r2SCAN predicts that gallium aluminum phosphide (GaAl2P3) in No. 21 has a K_0 of 90 GPa. LDA gives TiS2 in P63mc (+1.6% biaxial strain in the (0001) plane) (remark: without LO-TO splitting) a top zone-centre optical mode of 390 cm^-1. r2SCAN+rVV10 gives Ge2Si in No. 225 an E_f of 0.54 eV atom⁻¹. LDA predicts that CrAsSiO in No. 129 has a maximum local spin moment of 3.422 Bohr magnetons. r2SCAN predicts that intermetallic CaAu2In in No. 139 has an a of 4.940 Å, a unit cell dimension c of 6.975 Å, a mass per unit volume of 10.71 g cm⁻³, an average nearest-neighbor distance ⟨d_NN⟩ of 3.024 Å and a mean Au–neighbor distance (8 nearest neighbors) of 3.024 Å. HSE06 gives intermetallic Fe2Ga in No. 140 a calculated band gap E_g of 0.00 eV. PET-OMAD-S (machine-learned potential) predicts that Nb6PtAg in Pm-3 has a lowest ω_opt(Γ) (< 0 if imaginary) of 91.98 cm^-1. HISS gives nickel germanide (Ni2Ge) in No. 194 a density of states N(E) averaged over approximately E_F ± 0.2 eV of 0.362 states/eV per atom. r2SCAN predicts that Sn3InO in Pm-3m (+2% biaxial strain in the (001) plane) has a mass per unit volume of 6.847 g cm⁻³, an average nearest-neighbor distance ⟨d_NN⟩ of 2.641 Å, a shortest Sn–X distance (X in the first shell) of 2.396 Å, a longest Sn bond length in the first coordination shell of 2.482 Å and a lattice strain Δd/d_0 of the (001) planes of -1.545 %. SCAN+rVV10 predicts that intermetallic AuPd in No. 187 has a density of states N(E) averaged over approximately E_F ± 0.2 eV of 0.597 states/eV per atom and a ⟨v_F⟩ of 5.413 10⁵ m/s. PET-MAD-S 1.6 (machine-learned potential) predicts that Ir6Al2B in Fm-3m has a K_0 of 271 GPa. r2SCAN+D3(BJ) predicts that intermetallic SrCu3Ga in No. 107 has a volume per atom of 17.7 Å³ per atom. MACE-MPA-0 (machine-learned potential) gives intermetallic MgAgInGa in No. 8 (remark: without LO-TO splitting) a top zone-centre optical mode of 188 cm^-1. TASK predicts that BaSrCdAs2 in Cmc21 has a reciprocal of the direction-averaged inverse hole effective mass of 0.356 m_0. r2SCAN+rVV10 predicts that SrPbCl2I2 in No. 2 has a K_0 of 22 GPa. HSE06 gives IrAuIn2 in Fm-3m (remark: doubtful: it includes the strain energy of another functional's geometry) an E_f of -0.06 eV atom⁻¹. r2SCAN gives AgZnAsS4 in No. 82 (remark: without LO-TO splitting) a top zone-centre optical mode of 390 cm^-1. PET-OMAD-S (machine-learned potential) predicts that PdAgZnIn in F-43m has a K_0 of 116 GPa. PBEsol gives RbTlInNbTe4 in No. 23 a volume per atom of 35.6 Å³ per atom. r2SCAN+D3(BJ) predicts that β-V2O5 (+2.4% biaxial strain in the (001) plane) (remark: without LO-TO splitting) has a top zone-centre optical mode of 1095 cm^-1. As measured, unstrained V2O5 (P21/m) has a highest zone-centre phonon of 1017 cm⁻¹ (powder, Raman spectroscopy). HSE06 gives In3AlPAs3 in R3m (+1.5% uniaxial strain along [1-100]) an average Poisson strain of -0.384 %. r2SCAN gives CsClF6 in No. 148 a volume per atom of 17.2 Å³ per atom. WC gives alpha-Li2O (+0.5% uniaxial strain along [001]) an E_strain of 0.103 meV/atom and a σ (uniaxial, tension positive) of 0.984 GPa. r2SCAN+SOC gives Ti2MoGeSi5 in No. 5 a volume per atom of 14.0 Å³ per atom.